TiAl3-type TlPd3 (I4/mmm) by PET-OMAD-S (machine-learned potential) -> single-crystal elastic constant C44 72.38 GPa, Hill-averaged Poisson ratio 0.367, polycrystalline longitudinal sound velocity 3.991 km s⁻¹, polycrystalline transverse sound velocity 1.827 km s⁻¹, Debye temperature derived from elastic moduli 242.8 K
alpha-GeTe (R3m), at 4.5 GPa by DFT-PBEsol -> single-crystal elastic constant C44 73.57 GPa, Hill-averaged Poisson ratio 0.214, polycrystalline longitudinal sound velocity 4.384 km s⁻¹, polycrystalline transverse sound velocity 2.643 km s⁻¹, Debye temperature derived from elastic moduli 300.9 K; vs measured: GeTe (R3m) at ambient pressure: Poisson's ratio 0.27 (resonant ultrasound spectroscopy at room temperature), longitudinal speed of sound 3.3 km/s (polycrystal, resonant ultrasound spectroscopy), transverse speed of sound 1.8 km/s (polycrystal, resonant ultrasound spectroscopy), Debye temperature 166 K (calorimetric, from liquid-helium-range heat capacity)
L12 Pt3Sn (Pm-3m), at 6 GPa by DFT-PBEsol -> single-crystal elastic constant C44 90.85 GPa, Hill-averaged Poisson ratio 0.365, polycrystalline longitudinal sound velocity 4.438 km s⁻¹, polycrystalline transverse sound velocity 2.045 km s⁻¹, Debye temperature derived from elastic moduli 274.0 K
WC-type zirconium monotelluride by PET-OMAD-S (machine-learned potential) -> single-crystal elastic constant C44 103.3 GPa, Hill-averaged Poisson ratio 0.235, polycrystalline longitudinal sound velocity 4.886 km s⁻¹, polycrystalline transverse sound velocity 2.877 km s⁻¹, Debye temperature derived from elastic moduli 331.9 K
MgHgZnTe3 (P3m1) by PET-OMAD-S (machine-learned potential) -> single-crystal elastic constant C44 10.84 GPa, Hill-averaged Poisson ratio 0.354, polycrystalline longitudinal sound velocity 3.134 km s⁻¹, polycrystalline transverse sound velocity 1.492 km s⁻¹, Debye temperature derived from elastic moduli 157.5 K
WMoAgAl5 (P4/mmm) by PET-OMat-S (machine-learned potential) -> single-crystal elastic constant C44 85.90 GPa, Hill-averaged Poisson ratio 0.249, polycrystalline longitudinal sound velocity 6.110 km s⁻¹, polycrystalline transverse sound velocity 3.532 km s⁻¹, Debye temperature derived from elastic moduli 467.1 K
C40 VSi2 (P6222) by PET-OMAD-S (machine-learned potential) -> single-crystal elastic constant C44 124.7 GPa, Hill-averaged Poisson ratio 0.190, polycrystalline longitudinal sound velocity 8.694 km s⁻¹, polycrystalline transverse sound velocity 5.379 km s⁻¹, Debye temperature derived from elastic moduli 762.1 K; vs measured: C44 135.7 GPa (experimental value quoted from Chu et al. 1996), Poisson's ratio 0.167, longitudinal speed of sound 8.757 km/s (ultrasonic), transverse speed of sound 5.54 km/s (by ultrasonic measurement), Debye temperature 660 K (calorimetric, low-temperature specific heat)
WIrGe2 (Fm-3m) by DFT (r2SCAN) -> single-crystal elastic constant C44 36.98 GPa, direction-averaged Drude plasma frequency 5.665 eV, direction-averaged resistivity scaling figure of merit (ρ_0λ) 9.853 10⁻¹⁶ Ω m², Hill-averaged Poisson ratio 0.380, polycrystalline longitudinal sound velocity 4.558 km s⁻¹, polycrystalline transverse sound velocity 2.009 km s⁻¹
ordered Si0.5Ge0.5 (P-3m1), ε_[0001] = +3.6%, uniaxial by DFT-PBEsol -> single-crystal elastic constant C44 41.01 GPa, E_strain 14.50 meV atom⁻¹, uniaxial stress (tension positive) 5.919 GPa, Hill-averaged Poisson ratio 0.209, polycrystalline longitudinal sound velocity 6.030 km s⁻¹, polycrystalline transverse sound velocity 3.659 km s⁻¹
AuAg2In (P3m1) by SevenNet-0 (machine-learned potential) -> single-crystal elastic constant C44 14.58 GPa, Hill-averaged Poisson ratio 0.440, polycrystalline longitudinal sound velocity 2.750 km s⁻¹, polycrystalline transverse sound velocity 0.900 km s⁻¹, Debye temperature derived from elastic moduli 112.9 K
ordered In0.5Ga0.5N (R-3m) by PET-OMAD-S (machine-learned potential) -> single-crystal elastic constant C44 96.09 GPa, Hill-averaged Poisson ratio 0.301, polycrystalline longitudinal sound velocity 6.255 km s⁻¹, polycrystalline transverse sound velocity 3.335 km s⁻¹, Debye temperature derived from elastic moduli 498.7 K
Al3P2As (I-4m2) by PET-OMat-S (machine-learned potential) -> single-crystal elastic constant C44 56.25 GPa, Hill-averaged Poisson ratio 0.261, empirically estimated Vickers hardness 6.631 GPa, polycrystalline longitudinal sound velocity 6.991 km s⁻¹, polycrystalline transverse sound velocity 3.978 km s⁻¹, Debye temperature derived from elastic moduli 471.8 K